Computed values

CrTiNbN₃ (#107) by DFT-LDA (remark: not the ground state) => volume 9.3 Å³/atom
Mn₄SnC₂As (#187) by DFT (PBEsol) (remark: not the ground state) => volume 11.5 Å³/atom
ordered W₀.₂₅Mo₀.₇₅Se₂ (#187), -3% equibiaxial strain in (0001) by MACE-MPA-0+D3(BJ) (machine-learned potential) => volume 19.5 Å³/atom
Ba₂ZrS₂Te₂ (#139) by r2SCAN meta-GGA => volume 31.9 Å³/atom
InCuSnS3 (Ama2) by r2SCAN meta-GGA => volume 20.9 Å³/atom
Hf2Sn2S5Se3 (P3m1) by HSE06+D3 => volume 24.2 Å³/atom
W₂O₅ (#15), -3% equibiaxial strain in (001) by PET-MAD-S 1.6 (machine-learned potential) => volume 11.4 Å³/atom
Si (#206), uniaxial strain ∥ [001]: +1.2% by PET-MAD-S 1.6 (machine-learned potential) => volume 18.5 Å³/atom; vs observed: unstrained Si (Ia-3): volume = 18.26 Å³/atom (diffraction)
Ni₃Cu₃Ga₂ (#47), +3% equibiaxial strain in (010) by DFT (PBEsol) => volume 11.6 Å³/atom
Zr₃Nb₅Si₈ (#6) by r2SCAN meta-GGA => volume 16.1 Å³/atom
Rh₈Ni (#139), under 4 GPa pressure by SevenNet-l3i5 (machine-learned potential) => volume 13.7 Å³/atom
Zr₄VC₃N₂ (#166) by PET-OMAD-S (machine-learned potential) => volume 11.5 Å³/atom
VCrCl₄I₂ (#12) by r2SCAN+rVV10 (remark: not the ground state) => volume 28.4 Å³/atom
AgTeO₃ (#12) by r2SCAN+D3(BJ) => volume 16.1 Å³/atom
Ga₂InPAs₂ (#156), -1.5% equibiaxial strain in (0001) by PET-OMAD-S (machine-learned potential) => volume 23.1 Å³/atom
Ru₆In₅Sn (#65), -1% equibiaxial strain in (001) by r2SCAN meta-GGA => volume 16.3 Å³/atom
Rh₃Co₁₃ (#35), +2% equibiaxial strain in (010) by SevenNet-0 (machine-learned potential) => volume 11.6 Å³/atom
ScTiCu (#65) by PET-OMat-S (machine-learned potential) => volume 17.3 Å³/atom
W₂CoPd₄Cu (#123) by EAM (force field) => volume 14.7 Å³/atom
Mo2Se3Te (R3m) by r2SCAN+rVV10 => volume 21.8 Å³/atom
Sn₆BiAs (#160) by DFT (PBEsol) => volume 27.3 Å³/atom
CuAlTiSe₄ (#82) by HSE06 hybrid DFT => volume 24.4 Å³/atom
CO₂ (#62), under 3 GPa pressure by DFT-LDA => volume 10.9 Å³/atom; vs observed: CO2 (Pa-3) at ambient pressure: volume = 14.82 Å³/atom (150 K, diffraction)
C₄H₉Sb₇ (#11) by HSE06+D3(BJ) (remark: doubtful: the cells may differ in a second way, such as a distortion that only some of them made, so their differences needn't come from the stated change) => volume 16.9 Å³/atom
LaTlSeTe (P-6m2) by PBE0 => volume 35.2 Å³/atom
Hg2ZnTe3 (P-3m1) by r2SCAN meta-GGA => volume 26.7 Å³/atom
CdHgMgTe3 (I4mm), at 1 GPa by DFT (PBEsol) => volume 26.2 Å³/atom
ZrPtGe (Pnma) by PET-MAD-S 1.6 (machine-learned potential) => volume 17.2 Å³/atom; vs observed: volume = 16.91 Å³/atom (295 K, diffraction)
FeSe (#194) by DFT-LDA (remark: doubtful: it relaxed to a cell whose proportions differ from the given one's by over 8%) => volume 13.5 Å³/atom; vs observed: volume = 17.02 Å³/atom (diffraction)
RbCuMnTe₂ (#119) by r2SCAN meta-GGA => volume 29.3 Å³/atom
CoAuCuSn3 (P-3m1) by DFT (PBEsol) => volume 18.8 Å³/atom
ScIr₂Ga₄ (#166) by HSE06 hybrid DFT => volume 16.0 Å³/atom